compound & symmetry & system & theory & remark & result & lab value \\
\hline
titanium dioxide (TiO$_{2}$) & P3$_{2}$21 & ε$_{biax}$ = +1.5% in the (0001) plane, all other strains zero & DFT (LDA) & - & average electron effective mass 1.61 m0 & unstrained TiO2 (anatase, I41/amd): electron mass 1 m_e (approximate) \\
InAl3N4 & Cm & -1% uniaxial strain along [001] & PBE+D3(BJ) & - & strain energy per atom 0.917 meV/atom; applied uniaxial stress (σ > 0 for tension) -2.502 GPa & - \\
TiMoSe2Te2 & P-6m2 & - & rev-vdW-DF2 & - & atomic volume 23.4 Å³/atom & - \\
C1 Hf1 N4 Zr4 & R$\bar{3}$m & - & MACE-MPA-0 (machine-learned potential) & - & atomic volume 12.3 Å³/atom & - \\
ordered In$_{0.5}$Al$_{0.5}$N & I$\bar{4}$2d & - & DFT (LDA) & - & energy relative to the P3m1 phase -98.40 meV/atom & - \\
nickel oxide (NiO) & - & 2D sheet & RPBE & - & magnetic moment per atom 0.59 Bohr magnetons per atom & - \\
tetragonal lead titanate & - & +1% equibiaxial strain in (110) & GW (G0W0 from PBE) & - & theoretical band-gap energy 3.58 eV & - \\
Hg4 S1 Se1 Te2 & Pm & - & DFT-PBE & - & atomic volume 32.8 Å³/atom & - \\
Hg2PBr & R3m & - & RPBE & doubtful: it includes the strain energy of another functional's geometry & E$_{f}$ 0.01 eV/atom & - \\
nickel tungstate (NiWO$_{4}$) & Cmmm & opposite spins on successive (001) layers & DFT (LDA) & - & highest spin moment of any atom 1.034 Bohr magnetons & NiWO4 (P2/c): ordered moment 2.25 μB (for Ni, by neutron diffraction, on a single crystal) \\
vanadium pentoxide (V$_{2}$O$_{5}$) & P$\bar{1}$ & - & PBE+D3(BJ) & - & bulk elastic modulus 59 GPa & V2O5 (Pmmn): bulk modulus 50 GPa \\
O5 Sn1 W1 & Pmn2$_{1}$ & under uniaxial strain of -3% in the [100] direction & PET-OMat-S (machine-learned potential) & doubtful & strain energy per atom 11.03 meV/atom; applied uniaxial stress (σ > 0 for tension) -8.030 GPa & - \\
F3 Fe2 O9 V4 & P1 & - & PBE+U & - & highest spin moment of any atom 4.300 Bohr magnetons & - \\
spinel zinc gallate & Fd$\bar{3}$m & under uniaxial strain of +3.6% in the [111] direction & DFT (LDA) & - & strain energy per atom 11.85 meV/atom; applied uniaxial stress (σ > 0 for tension) 10.44 GPa & - \\
Co1 Cu5 Mn1 Pd1 & Pmm2 & - & PET-OMat-S (machine-learned potential) & - & atomic volume 12.4 Å³/atom & - \\
O8 Ti1 V2 W1 & Cmmm & - & PET-OMat-S (machine-learned potential) & - & Voigt–Reuss–Hill shear modulus 68.71 GPa; Hill-averaged Young's modulus 184.6 GPa & - \\
La1 Mn1 O3 Rb1 & C2/m & - & PBE+U & - & atomic volume 17.8 Å³/atom & - \\
K4 S4 Sn1 & P$\bar{4}$3m & - & revPBE & - & E$_{f}$ -0.93 eV/atom & - \\
Cd1 I2 Mg3 N2 & Cmm2 & under uniaxial strain of +1.6% in the [010] direction & PBE+D3 & - & strain energy per atom 1.819 meV/atom; applied uniaxial stress (σ > 0 for tension) 1.592 GPa & - \\
Cd1 O7 Zn6 & Imm2 & +1.6% equibiaxial strain in (010) & DFT-PBEsol & - & atomic volume 12.6 Å³/atom & - \\
orthorhombic magnesium silicon nitride & - & - & GLLB-SC & - & average electron effective mass 0.37 m0 & - \\
alpha-MoSi2 & I4/mmm & - & PBEsol+SOC & - & D(E) averaged from about 0.2 eV below to about 0.2 eV above E$_{F}$ 0.089 states/eV per atom & - \\
ordered Si$_{0.5}$Ge$_{0.5}$ & P$\bar{3}$m1 & +0.8% equibiaxial strain in (11$\bar{2}$0) & DFT-PBE & - & lowest ω$_{opt}$(Γ) (< 0 if imaginary) 76.94 1/cm & - \\
As1 B1 Ga1 P1 & R3m & - & PET-MAD-S 1.6 (machine-learned potential) & - & elastic modulus C$_{44}$ 67.46 GPa; VRH Poisson's ratio 0.211; H$_{V}$ (empirical estimate) 10.65 GPa; polycrystalline longitudinal elastic wave velocity v$_{l}$ 6.467 km/s; transverse sound velocity v$_{t}$ of the polycrystalline aggregate 3.915 km/s; Debye characteristic temperature from elastic data 502.8 K & - \\
AgInS2 & I-42d & on the lattice of AgInSe2 & r²SCAN+D3(BJ) & - & bulk elastic modulus 30 GPa & unstrained AgInS2 (chalcopyrite, I-42d): bulk modulus 54.1 GPa \\
NbCoPb & F-43m & +4.5% biaxial strain in the (110) plane & WC & - & theoretical band-gap energy 0.52 eV & - \\
Hf1 O6 Pb2 Zr1 & P4mm & - & DFT (LDA) & - & theoretical band-gap energy 2.16 eV & - \\
cubic antiperovskite Ca$_{3}$PbO & - & under uniaxial strain of -1% in the [110] direction & DFT (LDA) & - & theoretical band-gap energy 0.00 eV & - \\
In1 Ni2 Sb1 & Pmn2$_{1}$ & under uniaxial strain of -4.5% in the [001] direction & DFT-r2SCAN & - & theoretical band-gap energy 0.00 eV & - \\
C2 Cr3 N1 & P$\bar{6}$2m & ε$_{biax}$ = +1.6% in the (0001) plane, all other strains zero & PET-MAD-S 1.6 (machine-learned potential) & - & strain energy per atom 7.699 meV/atom; mean biaxial stress (tension positive) 9.284 GPa & - \\
lisitsynite (KBSi$_{2}$O$_{6}$) & - & - & DFT-r2SCAN & - & a-axis lattice constant 4.705 Å; lattice parameter b 9.960 Å; c 10.45 Å; density ρ 2.742 g/cm^3; ⟨d$_{NN}$⟩ 1.649 Å; shortest bond length from K to its first coordination sphere 2.679 Å & a = 4.704, b = 9.963, c = 10.435 Å (diffraction, on the paper's own axes) \\
Si2 Ti1 W1 & Pmm2 & -1% equibiaxial strain in (001) & PET-MAD-S 1.6 (machine-learned potential) & - & strain energy per atom 1.996 meV/atom; mean biaxial stress (tension positive) -2.175 GPa & - \\